[DFT (PBE)] zirconium monotelluride in No. 187, under biaxial strain of -0.75% in the (0001) plane: volume per atom = 23.9 Å³ per atom [lab value: unstrained ZrTe (P-6m2): volume 23.68 Å³/atom (diffraction)]
[DFT (PBEsol)] Cd3S2Se in P3m1 (remark: doubtful): orientationally averaged electronic relative permittivity εr,∞ = 7.041, static refractive index n(0) averaged over directions = 2.654
[DFT (PBEsol)] ZrSi2O6 in C222, +2.4% biaxial strain in the (001) plane, other dimensions held: total energy per atom referenced to zero strain = 12.68 meV per atom, average in-plane stress (σxx + σyy)/2 (tensile > 0) = 4.942 GPa
[DFT (PBE)] V3O2F4 in No. 31: volume per atom = 11.6 Å³ per atom
[r²SCAN+rVV10] MgSnGe2O4 in I4mm (remark: doubtful: it includes the strain energy of another functional's geometry): E_form = -1.61 eV/atom
[DFT (PBE)] magnesium metavanadate in No. 12: average electron effective mass = 2.96 mₑ
[HSE06@PBE] tetragonal potassium hexachlorostannate in No. 128: theoretical VBM–CBM gap = 4.07 eV
[HSE06@PBE] soda niter (sodium nitrate), under biaxial strain of +1.5% in the (11-20) plane: theoretical VBM–CBM gap = 5.10 eV
[DFT (PBE)] LiCo4PBi2 in No. 123: mean density of states in a window of roughly ±0.2 eV centred on EF = 1.090 states/eV per atom
[DFT (PBEsol)] VSi in No. 38, uniaxial strain ε = +1% along [001]: mean density of states in a window of roughly ±0.2 eV centred on EF = 0.562 states/eV per atom, mean Fermi speed = 4.462 10⁵ m/s
[DFT (PBEsol)] SnGePCl, nanosheet, strained +1.5% along both in-plane axes: electron affinity = 4.43 eV
[DFT (PBEsol)] AlGa2InO6 in No. 8, uniaxial [010] strain of +3%, laterally clamped: average nearest-neighbor distance = 1.890 Å, min. O–1NN distance = 1.833 Å, maximum distance from O to its first-shell neighbors = 2.219 Å